Calculated properties

PtSb2 (platinum diantimonide) (Fm-3m)
functional: optB88-vdW
remark: without LO-TO splitting
highest optical phonon frequency at Γ: 130 cm⁻¹
measured: PtSb2 (Pa-3): highest zone-centre phonon = 202 cm⁻¹ (single crystal, 295 K, far-infrared reflectivity)

NiAl3 (nickel trialuminide) (Pmmm)
functional: MS2
remark: doubtful
average band velocity magnitude at E_F: 7.108 10⁵ m/s

HP1-SiS2 (P21/c), +2.4% uniaxial strain along [010], other dimensions held
functional: HSE06+D3
remark: without LO-TO splitting
highest optical phonon frequency at Γ: 616 cm⁻¹
measured: unstrained SiS2 (bulk chain structure of edge-sharing tetrahedra, Ibam): highest zone-centre phonon = 630 cm⁻¹ (Raman)

Ir-Ni-Cu-Al compound IrNiCuAl3 (P4mm)
functional: DFT (PBEsol)
resistivity–mean free path product in the basal plane: 14.27 10⁻¹⁶ Ω m²
Poisson's ratio ν_H in the Hill approximation: 0.282
polycrystalline longitudinal sound velocity: 5.904 km s⁻¹
transverse elastic wave velocity in the polycrystal: 3.256 km s⁻¹
θ_D from elastic constants: 463.6 K